Calculated properties

MnCo6Pt [P4/mmm, #123], uniaxial [110] strain of -2% by GGA-PBEsol (remark: doubtful) -> net magnetization 0.65 μB/atom
zinc-blende SiGe by LAK -> mean atomic volume 22.0 Å³ per atom
Al6P5As [Pm, #6] by PET-OMAD-S (machine-learned potential) (remark: without LO-TO splitting) -> maximum zone-center phonon frequency (no LO-TO splitting) 432 1/cm
YScIn2N4 [P-1, #2] by SevenNet-l3i5 (machine-learned potential) -> bulk modulus K 164 GPa
Mg4GeHfO8 [P3m1, #156] by GGA-PBE -> E_form -2.57 eV per atom
Hf3Zr3Al6C10 [P3m1], at 5 GPa by r²SCAN -> calculated E_g 0.00 eV
TiReS4, ultrathin sheet, -0.75% in-plane biaxial strain by PBEsol+SOC -> electronic density of states near the Fermi level (within about 0.2 eV) 0.336 states/eV per atom
Hf2TaCN2 [Pm, #6] by GGA-PBEsol -> mean bond length between the Ta site and its 6 nearest neighbours 2.236 Å
rutile-type ZnF2, uniaxial [100] strain of +1.6% by mBJ -> electron band mass 0.58 m_e
YP [P63/mmc, #194] by PET-MAD-S 1.6 (machine-learned potential) -> E_form -1.65 eV per atom; vs experiment: YP (NaCl type, Fm-3m): formation enthalpy -73.7 kcal/mol
GeSi4C5 [Cm], +4.5% biaxial strain in the (100) plane, other dimensions held by r²SCAN -> ⟨d_NN⟩ 1.863 Å, shortest Ge–neighbor distance in the first coordination shell 2.005 Å, d_max from Ge to its first coordination shell 2.012 Å
rutile GeO2 [P42/mnm], -4.5% uniaxial strain along [001], other dimensions held by GGA-PBE (remark: doubtful) -> ⟨d_NN⟩ 1.846 Å, shortest Ge–neighbor distance in the first coordination shell 1.846 Å
VMoTe4 [P-6m2, #187] by MACE-MPA-0 (machine-learned potential) (remark: doubtful: it includes the strain energy of another functional's geometry) -> E_form -0.29 eV per atom
TiMoS2Se2, sheet by GGA-PBEsol (remark: doubtful) -> density of states at the Fermi energy 0.522 states/eV per atom
NaLiGa2Se4 [C2221, #20], uniaxial [010] strain of +0.5% by GGA-PBEsol -> mean atomic volume 25.5 Å³ per atom
Li9Ge4 [P63/mmc, #194], uniaxial [0001] strain of -2.4% by GGA-PBE -> mean atomic volume 15.5 Å³ per atom; vs experiment: unstrained Li9Ge4 (Cmcm): volume 16.61 Å³/atom (diffraction)